Simulation summary

With MACE-MPA-0 (machine-learned potential), we obtain for Li$_3$Al$_2$ (R$\bar{3}$m, no. 166) (+1.2% biaxial strain parallel to (11$\bar{2}$0)) an atomic volume of 16.2 A^3/atom.

With DFT-PBE, we obtain for Ta$_3$SnTe$_6$ (P6$_3$/mcm, no. 193) an atomic volume of 29.8 A^3/atom.

Calculations on ordered Cd$_{0.4}$Zn$_{0.6}$S$_{0.8}$Se$_{0.2}$ (R3m, no. 160) with DFT-PBEsol yield an atomic volume of 22.0 A^3/atom.

With MACE-MPA-0 (machine-learned potential), we obtain for ScCu$_2$InO$_4$ (C2/m, no. 12) (+2% biaxial strain parallel to (010)) an atomic volume of 14.1 A^3/atom.

Calculations on ordered Ba$_{0.5}$Sr$_{0.5}$VS$_3$ (P$\bar{6}$m2, no. 187) with DFT-PBE yield an atomic volume of 21.8 A^3/atom.

Calculations on ordered NiGe$_{0.5}$Si$_{0.5}$ (Pmn2$_1$, no. 31) (+1.5% uniaxial strain parallel to [001]) with DFT-PBEsol yield an atomic volume of 12.5 A^3/atom.

Calculations on Cs$_4$Ti$_2$S$_5$ (Cm, no. 8) with PET-OMat-S (machine-learned potential) yield an atomic volume of 42.8 A^3/atom.

Calculations on TiWC (P3m1) with rVV10 yield an atomic volume of 12.8 A^3/atom.

Calculations on ZrO$_2$ (P4$_2$/nmc, no. 137) with AM05 yield an atomic volume of 11.1 A^3/atom. As measured, it has a volume of 11.16 Å³/atom (diffraction).

With DFT-PBE, we obtain for CuAu-ordered GaAlAs2 (P-4m2) an atomic volume of 23.8 A^3/atom.

With PBE+D3(BJ), we obtain for AuO$_2$ (Cmcm, no. 63) an atomic volume of 13.9 A^3/atom.

Calculations on tetradymite-type Sb$_2$SeTe$_2$ (+2.25% biaxial strain parallel to (0001)) with PBE+D3(BJ) yield an atomic volume of 30.3 A^3/atom. Experiment gives unstrained Sb2SeTe2 (R-3m) a volume of 30.32 Å³/atom (302 K, diffraction).